Computed values

At the r²SCAN level, GaAc2LaN3 (No. 4) shows a bulk modulus B of 98 GPa.

At the r2SCAN+rVV10 level, Sn6Mg2Na4B9N9Se10S6 (No. 187) shows a bulk modulus B of 51 GPa.

At the r2SCAN+U+rVV10 level, CuV2O6 (copper(II) metavanadate) (No. 60) shows an average volume per atom of 10 Å³/atom.

According to r2SCAN+rVV10, the (10-11) facet of ScTlO2 (No. 166) has a specific surface energy of 0.7 J/m2.

At the r²SCAN level, Zn2CdPd3IrLi (No. 67) shows a magnetization M of 0.0 μ_B/atom.

At the r²SCAN level, Y3Ni2RhSb3 (Imm2) shows a modulus of rigidity of 51 GPa and an E-modulus of 132 GPa.

According to HSE06, K7CsSi8 (No. 195) has a calculated minimum direct energy gap of 1.84 eV and a calculated energy gap including spin-orbit interaction of 1.84 eV.

According to r2SCAN+rVV10, Bi4Ti3La (No. 69) has a weighted surface energy of the Wulff shape of 0.89 J/m2, a surface area fraction of the dominant form on the equilibrium crystal shape of 41 %, an equilibrium crystal shape (ECS) flatness of 1.72, an elongation of the Wulff shape of 1.04, a sphericity of the Wulff shape of 0.88 and a ΔEf (5 nm particle) of -0.382 eV per atom.

At the r²SCAN level, ReMo2AuBi4O16 (No. 1) shows a bulk modulus B of 39 GPa.

According to r²SCAN, CdBa3KAsS3 (No. 160) has a formation enthalpy of -1.7 eV per atom.

According to r²SCAN, neutral v_{Si} in Si2As2H7 (No. 2) has a change in total supercell magnetisation on introducing a vacancy of 0.00 μB.

According to HSE06, orthorhombic barium diiodide (No. 62) has a magnetization M of 0.0 μ_B/atom.

According to r²SCAN, Sn3InZr2H4 (No. 5) has a magnetization M of 0.0 μ_B/atom.

According to PBE0, CsNaLiAlO3 (Ama2) has an average volume per atom of 15 Å³/atom.

According to r²SCAN, Pt8Ni8B (No. 139) has a bulk modulus B of 224 GPa.

According to r2SCAN+rVV10, C3H10PO3N (No. 4) has a mass density of 1.57 g/cm3, a decomposition energy ΔEd (compound minus competing phases) of 69 meV per atom and a cohesion energy of 4.23 eV per atom.

According to r2SCAN+rVV10, Bi2Pd (No. 205) has an average volume per atom of 26 Å³/atom. When Bi2Pd (I4/mmm) is measured, the volume is 24.46 Å³/atom (diffraction).

According to r²SCAN, Zr3Ni (Cmcm) has a modulus of rigidity of 36 GPa and an E-modulus of 96 GPa.

At the r²SCAN level, ZrAlTe (No. 129) shows a weighted surface energy of the Wulff shape of 0.53 J/m2, a surface area fraction of the dominant form on the equilibrium crystal shape of 55 %, an equilibrium crystal shape (ECS) flatness of 3.02, an elongation of the Wulff shape of 1, a sphericity of the Wulff shape of 0.75 and a ΔEf (5 nm particle) of -0.564 eV per atom.

According to r2SCAN+rVV10, Ga6InSe10 (No. 155) has a magnetization M of 0.0 μ_B/atom.

According to r²SCAN, HfGeO4 (I-4) has a magnetization M of 0.0 μ_B/atom.

At the r²SCAN level, HgBeSiO4 (I-4) shows a formation enthalpy of -2.2 eV per atom.

According to r2SCAN+U, Li2MoO4 (I-42d) has a formation enthalpy of -2.2 eV per atom. Experimentally, Li2MoO4 (R-3) has a formation enthalpy of -363.36 kcal/mol (298 K).

At the r²SCAN level, ZrHfZnN3 (No. 160) (remark: the magnetic order is undecided) shows a maximum local magnetic moment of 0.28 μB, a magnetisation μ0M of 0.14 T, an absolute spin polarisation at the Fermi level of 61 % and a FM stabilisation energy against the most favourable competing order of 3 meV per magnetic atom.

According to r²SCAN, PaCoSi (Pnma) has an average volume per atom of 17 Å³/atom.

According to r²SCAN, CuInPb2 (Ccce) has an average volume per atom of 25 Å³/atom.

According to r²SCAN, the (001) facet of Au2Co2Ta3 (No. 139) (slab: large) has a F adsorption energy (r2SCAN) of 0.18 eV.

According to r2SCAN+U, Mn2Ho2O7 (No. 227) has a mass density of 7.61 g/cm3 and a decomposition energy ΔEd (compound minus competing phases) of -50 meV per atom.

According to r²SCAN, the (11-1) facet of ScCu12Bi10GdSr12S36 (No. 6) (remark: perhaps lowered by a distortion) has a specific surface energy of 0.5 J/m2.

According to r²SCAN, Na2Ti2As2O (I4/mmm) has a magnetization M of 0.0 μ_B/atom.

According to PBEsol, Pb12IrBa4 (No. 229) has a modulus of rigidity of 21 GPa and an E-modulus of 53 GPa.

At the r²SCAN level, Li2WO4·H2O (No. 9) shows a formation enthalpy of -2.0 eV per atom.